{"compound": "CaCN2", "space_group": "R-3m", "system": "10 GPa", "method": "DFT-r2SCAN", "volume change [%]": -10.64}
{"compound": "RuCu2Al", "space_group": "Fm-3m", "method": "PW91", "lowest zone-center optical phonon frequency (negative if imaginary) [cm⁻¹]": 176.7}
{"compound": "strontiofluorite (SrF2)", "method": "DFT-PBEsol", "cell parameter a [Å]": 5.767, "ρ_calc [g cm⁻³]": 4.349, "mean nearest-neighbour (NN) spacing [Å]": 2.497, "d_min(Sr–first shell) [Å]": 2.497, "distance from Sr to its farthest first-shell neighbor [Å]": 2.497, "expt.": "a = 5.78 Å, density = 4.24 g/cm³ (theoretical full density)"}
{"compound": "cubic InP", "space_group": "F-43m", "system": "8 GPa", "method": "GFN1-xTB (tight binding)", "atomic volume [Å^3/atom]": 24.3, "expt.": "InP (F-43m) at ambient pressure: volume = 25.03 Å³/atom (diffraction)"}
{"compound": "TiSi2C3", "space_group": "I-4m2", "system": "biaxial ε_∥ = -0.5%, (001) plane", "method": "DFT-PBEsol", "atomic volume [Å^3/atom]": 11.1}
{"compound": "γ-ZrH", "system": "sheared by +1.5% between the [001] and [100] axes", "method": "revPBE", "density of states N(E) averaged over approximately E_F ± 0.2 eV [states/eV per atom]": 0.539, "mean Fermi speed [10⁵ m/s]": 3.077, "strain energy [meV/atom]": 0.464, "τ [GPa]": 0.736}
{"compound": "cubic ReO3", "space_group": "Pm-3m", "system": "20 GPa", "method": "DFT-PBEsol", "cell parameter a [Å]": 3.684, "ρ_calc [g cm⁻³]": 7.778, "mean nearest-neighbour (NN) spacing [Å]": 1.842, "d_min(Re–first shell) [Å]": 1.842, "distance from Re to its farthest first-shell neighbor [Å]": 1.842, "volume change [%]": -6.443, "expt.": "ReO3 (Pm-3m) at ambient pressure: density = 7.43 g/cm³; ReO3 (cubic ReO3 type, Pm-3m) at ambient pressure: a = 3.75 Å (approximate value)"}
{"compound": "TaVC2", "space_group": "P-6m2", "method": "PET-OMat-S (machine-learned potential)", "lowest zone-center optical phonon frequency (negative if imaginary) [cm⁻¹]": 221.2}
{"compound": "B2AsSb", "space_group": "R3m", "system": "4 GPa", "method": "PET-OMat-S (machine-learned potential)", "atomic volume [Å^3/atom]": 15.7}
{"compound": "3C-SiC", "method": "PET-OMAD-S (machine-learned potential)", "energy relative to the P63mc (form 1) phase [meV/atom]": -1.54}
{"compound": "KYS2", "space_group": "R-3m", "system": "biaxial ε_∥ = -1.5%, (0001) plane", "method": "DFT-PBEsol", "elastic Debye temperature θ_D [K]": 352.6}
{"compound": "γ-MoC", "method": "DFT-r2SCAN", "bulk resistivity at room temperature [micro-ohm cm]": 8.5, "expt.": "MoC (phase not stated): resistivity = 49 μΩ cm (293 K)"}
{"compound": "AuIn2", "space_group": "Fm-3m", "system": "biaxial ε_∥ = +1%, (111) plane", "method": "DFT-PBEsol", "bulk resistivity at room temperature [micro-ohm cm]": 8.1, "expt.": "unstrained AuIn2 (Fm-3m): resistivity = 6.3 μΩ cm (273 K)"}
{"compound": "TaVGe", "space_group": "P3m1", "method": "PET-MAD-S 1.6 (machine-learned potential)", "remark": "without LO-TO splitting", "ω_max(Γ) [cm⁻¹]": 303}
{"compound": "C15 Laves phase TaV2", "system": "4 GPa", "method": "DFT-PBEsol", "atomic volume [Å^3/atom]": 14.3, "expt.": "TaV2 (Fd-3m) at ambient pressure: volume = 15.29 Å³/atom (diffraction)"}
{"compound": "W7Mo", "space_group": "P-4m2", "method": "DFT-PBEsol", "ab-plane electron-phonon resistivity at 300 K [micro-ohm cm]": 14.36, "c-axis resistivity due to electron-phonon scattering at 300 K [micro-ohm cm]": 14.58, "e-ph coupling constant": 0.270, "electron mean free path at 300 K [nm]": 10.75}
{"compound": "B4P3N", "space_group": "Cm", "method": "GFN1-xTB (tight binding)", "bulk modulus B [GPa]": 187}
{"compound": "HfTa3C4", "space_group": "P4/mmm", "system": "on the lattice of HfZr3C4", "method": "BLYP", "density of states N(E) averaged over approximately E_F ± 0.2 eV [states/eV per atom]": 0.380}
{"compound": "C15 NaPt2", "space_group": "Fd-3m", "method": "DFT-PBEsol", "bulk modulus B [GPa]": 142}
{"compound": "TiMoN2", "space_group": "P-6m2", "method": "DFT-PBE", "formation energy [eV/atom]": -0.94}
{"compound": "delafossite YCuO2", "space_group": "R-3m", "method": "DFT-PBEsol", "cell parameter a [Å]": 3.511, "unit cell dimension c [Å]": 16.93, "ρ_calc [g cm⁻³]": 5.082, "mean nearest-neighbour (NN) spacing [Å]": 1.922, "mean nearest-neighbour (NN) distance of yttrium for a coordination number of 6 [Å]": 2.268, "expt.": "a = 3.53, c = 17.13 Å (3-layer polytype, powder)"}
{"compound": "RhCuAl2", "space_group": "P3m1", "system": "in the AgCuAl2 lattice", "method": "DFT-PBEsol", "ρλ product along [001] [10⁻¹⁶ Ω m²]": 9.270}
{"compound": "rock-salt BaTe", "space_group": "Fm-3m", "method": "PET-OMAD-S (machine-learned potential)", "Voigt–Reuss–Hill shear modulus [GPa]": 15.68, "Young's modulus E in the Hill approximation [GPa]": 40.08, "single-crystal elastic constant C11 [GPa]": 72.89, "single-crystal elastic constant C12 [GPa]": 8.63, "single-crystal elastic constant C44 [GPa]": 9.27, "VRH Poisson's ratio": 0.278}
{"compound": "Zn2STe", "space_group": "P-4m2", "system": "biaxial ε_∥ = +1.2%, (001) plane", "method": "DFT-PBEsol", "orientationally averaged effective hole mass (harmonic average) [m_e]": 0.229, "Voigt–Reuss–Hill shear modulus [GPa]": 27.55, "Young's modulus E in the Hill approximation [GPa]": 71.59, "single-crystal elastic constant C11 [GPa]": 104.5, "single-crystal elastic constant C12 [GPa]": 28.19}